Computed values

r²SCAN predicts that LaY2Ag2Al7 (R-3m, No. 166) (remark: metallic, and in good metals electrons carry most of the heat) has a Pugh ratio (K/G) of 1.43, a speed of sound (longitudinal) of 5.87 km/s, a speed of sound (transverse waves) of 3.53 km/s, a vm of 3.90 km/s, a Debye temp. of 429 K and a minimum lattice thermal conductivity of 0.98 W m⁻¹ K⁻¹.
r²SCAN predicts that ZrSnSb (P4/nmm) (remark: metallic, and in good metals electrons carry most of the heat) has a Pugh ratio (K/G) of 1.63, a speed of sound (longitudinal) of 4.71 km/s, a speed of sound (transverse waves) of 2.73 km/s, a vm of 3.03 km/s, a Debye temp. of 313 K and a minimum lattice thermal conductivity of 0.68 W m⁻¹ K⁻¹.
r²SCAN gives BaMg3Pt (Pm-3m, No. 221) (remark: metallic, and in good metals electrons carry most of the heat) a Pugh ratio (K/G) of 2.05, a speed of sound (longitudinal) of 3.90 km/s, a speed of sound (transverse waves) of 2.12 km/s, a vm of 2.37 km/s, a Debye temp. of 234 K and a minimum lattice thermal conductivity of 0.50 W m⁻¹ K⁻¹.
r2SCAN+rVV10 gives C3H3O2N4I (P-1, No. 2) a Pugh ratio (K/G) of 2.24, a speed of sound (longitudinal) of 3.01 km/s, a speed of sound (transverse waves) of 1.59 km/s, a vm of 1.78 km/s, a Debye temp. of 229 K and a minimum lattice thermal conductivity of 0.64 W m⁻¹ K⁻¹.
Measurements on LuIr (Pm-3m) find a Debye temperature of 254.7 K (cubic, CsCl type, calorimetric, relaxation calorimetry). r²SCAN gives B2 LuIr (Pm-3m, No. 221) (remark: metallic, and in good metals electrons carry most of the heat) a Pugh ratio (K/G) of 3.11, a speed of sound (longitudinal) of 3.73 km/s, a speed of sound (transverse waves) of 1.77 km/s, a vm of 1.99 km/s, a Debye temp. of 224 K and a minimum lattice thermal conductivity of 0.58 W m⁻¹ K⁻¹.
r²SCAN predicts that La10Ge3Sb3 (P-62m, No. 189) (remark: metallic, and in good metals electrons carry most of the heat) has a Pugh ratio (K/G) of 1.84, a speed of sound (longitudinal) of 3.74 km/s, a speed of sound (transverse waves) of 2.10 km/s, a vm of 2.34 km/s, a Debye temp. of 219 K and a minimum lattice thermal conductivity of 0.44 W m⁻¹ K⁻¹.
r2SCAN+rVV10 predicts that Ga2SnBi2 (I4/mmm, No. 139) (remark: metallic, and in good metals electrons carry most of the heat) has a Pugh ratio (K/G) of 4.45, a speed of sound (longitudinal) of 2.86 km/s, a speed of sound (transverse waves) of 1.19 km/s, a vm of 1.35 km/s, a Debye temp. of 136 K and a minimum lattice thermal conductivity of 0.33 W m⁻¹ K⁻¹.
r²SCAN gives La2Ru2Ge (C2/c, No. 15) (remark: metallic, and in good metals electrons carry most of the heat) a Pugh ratio (K/G) of 4.43, a speed of sound (longitudinal) of 3.83 km/s, a speed of sound (transverse waves) of 1.60 km/s, a vm of 1.80 km/s, a Debye temp. of 192 K and a minimum lattice thermal conductivity of 0.50 W m⁻¹ K⁻¹.